NaCsPH [P3m1], at a pressure of 2 GPa by optB88-vdW -> average volume per atom 24.5 Å^3/atom
Pb$_2$GeTe$_2$F$_2$ [P-4m2] by r2SCAN meta-GGA -> average volume per atom 25.9 Å^3/atom
intermetallic CuGaAl [F-43m] by SevenNet-0 (machine-learned potential) -> average volume per atom 16.0 Å^3/atom
InB$_3$P$_2$Sb$_2$ [C2] by r2SCAN meta-GGA -> average volume per atom 17.8 Å^3/atom
In$_2$Cu$_2$Pd$_2$TiZr [P-4m2] by r²SCAN+SOC -> average volume per atom 16.4 Å^3/atom
IrS2 [P42/mnm] by r2SCAN meta-GGA -> average volume per atom 17.6 Å^3/atom; vs experiment: IrS2 (Pnma): volume = 16.54 Å³/atom (diffraction)
intermetallic CsRb$_2$Au$_3$ [P4/mmm] by r2SCAN meta-GGA -> average volume per atom 35.9 Å^3/atom
LuCoIrGe2 [I-4m2] by HISS -> average volume per atom 16.0 Å^3/atom
vanadium tantalum niobium carbide VTa$_2$NbC$_4$ [P4/mmm] by r2SCAN meta-GGA -> average volume per atom 10.7 Å^3/atom
TlCl2Br [Cm] by rVV10 -> average volume per atom 30.1 Å^3/atom
intermetallic MgRuIn [Pmmm] by HSE06 hybrid DFT -> average volume per atom 20.1 Å^3/atom
SnCd$_2$GeP$_4$ [I-4], +3.6% isotropic strain within the (100) plane by r2SCAN meta-GGA -> average volume per atom 24.7 Å^3/atom
Ga$_4$BAs$_5$ [R3m], ε_[11-20] = +1%, uniaxial by DFT (PBEsol) -> average volume per atom 20.9 Å^3/atom
cesium thorium tin sulfide Cs$_2$ThSnS$_4$ [P2/m] by HISS+SOC -> average volume per atom 31.3 Å^3/atom
LaCu2GeSi [I4mm] by AM05 -> average volume per atom 17.1 Å^3/atom
InLi2RbBr6 [R-3] by r2SCAN meta-GGA -> average volume per atom 33.1 Å^3/atom